Y2C3N6 (C2/m, #12), biaxial ε_∥ = +1.2%, (001) plane / HSE06 / calculated smallest direct gap 3.823 eV / energy relative to the unstrained cell 1.889 meV/atom / mean in-plane stress, positive in tension 1.939 GPa
Ca3BBiO3 (P63/mmc, #194) / SCAN+rVV10 / formation energy -2.6 eV/atom
SnSi3 (Pmmn, #59), uniaxial strain ∥ [010]: -4.5% / PBEsol / energy relative to the unstrained cell 19.39 meV/atom / uniaxial stress, positive in tension -6.001 GPa
ScZrZn (P4/nmm, #129) / r2SCAN / density of states within about 0.2 eV of the Fermi level 0.892 states/eV per atom / Drude plasma energy (mean over directions) 3.121 eV / Drude plasma energy (in the basal plane) 3.466 eV / Drude plasma energy (along c) 2.281 eV / resistivity times mean free path, ρλ (mean over directions) 15.56 10⁻¹⁶ Ω m² / resistivity times mean free path, ρλ (in the basal plane) 12.58 10⁻¹⁶ Ω m²
SrCa2MgO4 (Cmmm, #65) / LDA / calculated band gap 3.3 eV
Pb3SnS3Se (R3m) / PBEsol / bulk modulus 57 GPa
AgZn3 (I4/mmm, #139), in the PdZn3 lattice / PBEsol / resistivity times mean free path, ρλ (along c) 9.166 10⁻¹⁶ Ω m²
Ca2PdPt (Fm-3m, #225) / PET-OMat-S (machine-learned potential) / formation energy -0.8 eV/atom
Ca4H6BrCl (C2/m, #12) / SevenNet-0 (machine-learned potential) / highest zone-centre vibration of the computed cell 1275 cm⁻¹ / energy of mixing from Ca2H3Br and Ca2H3Cl in the P-3m1 structure 0.696 meV/atom
iron orthotantalate (FeTaO4) (I-4m2, #119) / PBEsol+U / largest spin moment on one atom 4.195 μB [experiment: FeTaO4 (P42/mnm): ordered moment = 2.96 μB (for Fe, 77 K)]
BaAgP (P63/mmc, #194) / PET-OMAD-S (machine-learned potential) / mean lattice thermal conductivity at 300 K 3.063 W/(m K) / lattice thermal conductivity across the c axis at 300 K 3.124 W/(m K) / lattice thermal conductivity along the c axis at 300 K 2.942 W/(m K) / mean lattice thermal conductivity at 300 K with a single isotope of each element 3.093 W/(m K)
GeCd2Zn3O6 (R3, #146) / PET-OMat-S (machine-learned potential) / bulk modulus 93 GPa
CsSrBiBr6 (P312, #149), biaxial ε_∥ = +1.6%, (11-20) plane / r2SCAN / lattice constant a 7.781 Å / lattice constant c 8.010 Å / density 3.658 g/cm³ / mean distance to the nearest neighbour 2.988 Å / shortest distance from Sr to its first shell of neighbours 3.050 Å / longest distance from Sr to its first shell of neighbours 3.058 Å
K2PtS2 (Immm) / RPA@r2SCAN / formation energy -1.1 eV/atom
Ta2NbAu6Ga3 (Cmmm, #65) / PBEsol (remark: doubtful: the cell and its end members may not have kept one structure) / energy of mixing from NbAu2Ga and TaAu2Ga in the P4/mmm structure -0.947 meV/atom
BaLa2Se3 (P-3m1, #164) / HSE06 / calculated band gap 0.0 eV
KNaTeBr4Cl2 (C2) / HSE06 (remark: doubtful: it includes the strain energy of another functional's geometry) / energy of mixing from KNaTeBr6 and KNaTeCl6 in the P312 structure 0.252 meV/atom
MoIr2Si2 (P-3m1, #164) / vdW-DF-cx / volume 15 Å³/atom
dizirconium silicide (Zr2Si) (I4/mcm, #140), biaxial ε_∥ = +1.6%, (001) plane / PET-OMat-S (machine-learned potential) / volume 20 Å³/atom [experiment: unstrained Zr2Si (I4/mcm): volume = 19.39 Å³/atom (diffraction)]
AZTS (Ag2ZnSnS4) (Pc, #7) / LDA (remark: doubtful: it includes the strain energy of another functional's geometry) / formation energy -0.4 eV/atom
KAlTe2 (I4/mcm, #140) / r2SCAN / calculated band gap 2.2 eV
Ga4BiSb3 (I4mm, #107) / rVV10 / elastic constant C33 26.29 GPa / elastic constant C44 12.27 GPa / Poisson's ratio (Hill average) 0.372 / longitudinal speed of sound in a polycrystal 2.555 km/s / transverse speed of sound in a polycrystal 1.155 km/s / elastic Debye temperature 128.7 K
NaIn3P2Te2 (P-4m2, #115) / v2-sregTM / hole mass (harmonic mean over directions) 0.913 m_e
RhCu3 (I4/mmm, #139) / optB88-vdW / volume 13 Å³/atom
Ni2Sn3 (P-3m1, #164), in the Ni2In3 lattice / r2SCAN / resistivity times mean free path, ρλ (along c) 9.438 10⁻¹⁶ Ω m²
ZrTiB4 (Immm, #71) / optB88-vdW / formation energy -1.0 eV/atom
Sn3S2Te4 (P3m1), on the lattice of Zr3S2Te4 / r2SCAN+rVV10 (remark: without LO-TO splitting) / highest zone-center phonon 289 cm-1
CaZr2TeO8 (Cmmm, #65), +3% biaxial strain in (001), no Poisson relaxation / HSE06 / calculated smallest direct gap 3.968 eV / energy relative to the unstrained cell 26.82 meV/atom / mean in-plane stress, positive in tension 10.47 GPa
BaCaIr2Ge6 (Amm2), at 3 GPa / MACE-MPA-0 (machine-learned potential) / volume 20 Å³/atom
fluorite calcium difluoride, biaxial ε_∥ = +3%, (110) plane / PBEsol / volume 14 Å³/atom [experiment: unstrained CaF2 (Fm-3m): volume = 13.59 Å³/atom (diffraction)]
MnZn12 (Im-3, #204) / SevenNet-l3i5 (machine-learned potential) / volume 15 Å³/atom
RuGe (Pnma, #62) / r2SCAN+rVV10 / volume 15 Å³/atom